We ran DFT (LDA) on a (0001) film of Rh2Co (about 13 Å thick ({111} on the underlying cubic axes), with Ru for the outermost Rh) and found that its near-Fermi-level density of states (DOS, window half-width ≈ 0.2 eV) is 1.405 states/eV per atom, its spin polarisation of the electronic states near the Fermi level is -15.28 % and its largest local magnetic moment (spin contribution) is 1.587 μ_B.

When a neutral Y interstitial in Y4AlS3 (Cmmm) (32-atom cell) is calculated with DFT (r2SCAN), the largest atomic shift in the host crystal is 0.709 angstrom.

When LaCoPdP2 (P4/nmm) is calculated with DFT-PBEsol, the elastic modulus C33 is 263.9 GPa, the elastic modulus C44 is 98.83 GPa, the ν (Hill average) is 0.279, the longitudinal sound velocity vl (polycrystalline) is 5.854 km s⁻¹, the transverse elastic wave velocity in the polycrystal is 3.240 km s⁻¹ and the Debye temperature derived from elastic moduli is 428.8 K.

When Hf6TiN7 (R-3m) is calculated with rev-vdW-DF2 (remark: doubtful: it includes the strain energy of another functional's geometry), the formation enthalpy is -2.05 eV atom⁻¹.

When Te_Se (site 1 of 3) in ordered Cd0.25Hg0.75Se (Pmn21) (1 in 16) is calculated with rSCAN (remark: doubtful: it includes the strain energy of another functional's geometry), the substitution energy is 0.24 eV.

When neutral Zn_Mg (site 2 of 2) in Mg2Cd3ZnTe6 (Cm) (36-atom cell) is calculated with DFT (r2SCAN), the mean outward NN displacement Δr around the defect is -0.113 angstrom and the largest atomic shift in the host crystal is 0.118 angstrom.

When the CaLaNiCu(010) surface (Amm2) (5.9 Å film) is calculated with DFT-PBEsol, the theoretical bandgap is 0.00 eV.

When Cu substituting for Pd in Ti3Pd (Pm-3n) (1 in 8) is calculated with optPBE-vdW, the near-Fermi-level density of states (DOS, window half-width ≈ 0.4 eV) is 1.378 states/eV per atom.

We ran DFT-PBEsol on ZnV2O6 (C2) (remark: doubtful: this method may have relaxed the cell to another structure than the given one) and found that its theoretical largest spacing between adjacent energy levels near the Fermi level is 2.549 eV and its theoretical energy of the lowest unoccupied state relative to the highest occupied state is 2.549 eV. In the lab, ZnV2O6 (C2/m) shows a band gap of 2.09 eV (powder, diffuse reflectance).

We ran hybrid DFT (HSE06) on Nb substituting for Sn in CaSnO3 (R-3) (1 in 8) and found that its substitution energy is -2.46 eV.

When HfVO4 (Pmc21) is calculated with PET-OMat-S (machine-learned potential), the K0 is 78 GPa.

We ran hybrid DFT (HSE06) on Rh_Hf in m-hafnium dioxide (1 in 8) (remark: doubtful: two programs disagree under PBEsol) and found that its substitution energy is 9.84 eV.

When a sheet of BiSbSe2Te (R3m) (2 layers) is calculated with r2SCAN+D3(BJ), the electron affinity χ is 4.70 eV.

We ran hybrid DFT (HSE06) on the (10-10) surface of CoPd (P-3m1) (9.1 Å film) and found that its net spin moment is 1.17 μB/atom.

When LiScSi2O6 (C2/c) is calculated with DFT-PBEsol, the atomic volume is 11.0 Å³/atom. Measurements on it find a volume of 11.02 Å³/atom (diffraction).

We ran DFT (r2SCAN) on the (11-20) surface of HfPd4Al3 (R-3m) (4.4 Å film) and found that its near-Fermi-level density of states (DOS, window half-width ≈ 0.2 eV) is 0.567 states/eV per atom.

We ran DFT (r2SCAN) on neutral S_i in ordered PtS1.25Te0.75 (Pm) (24-atom cell) and found that its near-Fermi-level density of states (DOS, window half-width ≈ 0.4 eV) is 0.198 states/eV per atom.

When a (11-20) film of Mg2InN (about 8 Å thick (on the ordered crystal's own axes), with Sc for the outermost In) is calculated with DFT (r2SCAN), the vacuum work function is 3.56 eV.

When neutral Ba_Y in BaYCu2Ge2 (P-3m1) (24-atom cell) is calculated with hybrid DFT (HSE06), the near-Fermi-level density of states (DOS, window half-width ≈ 0.4 eV) is 0.453 states/eV per atom.

When the (001) surface of MnAlSi (P4/nmm) (11.4 Å film) is calculated with DFT-PBEsol, the surface formation energy is 1.79 J/m^2.

We ran TM on Ca2TaPt3Si4 (P-4m2) and found that its near-Fermi-level density of states (DOS, window half-width ≈ 0.4 eV) is 0.404 states/eV per atom.

When a neutral Zn vacancy in a sheet of YZnPS (32-atom cell) is calculated with DFT-PBEsol, the theoretical largest spacing between adjacent energy levels near the Fermi level is 0.886 eV and the theoretical energy of the lowest unoccupied state relative to the highest occupied state is 0.000 eV.

When TiNbO4 (Cm) is calculated with DFT (r2SCAN) (remark: doubtful: the result may have an error that comes from the set-up or the analysis), the near-Fermi-level density of states (DOS, window half-width ≈ 0.4 eV) is 0.487 states/eV per atom.

We ran vdW-DF2 on the YPtAl(010) surface (Pnma) (4.4 Å film) and found that its vacuum work function is 3.99 eV.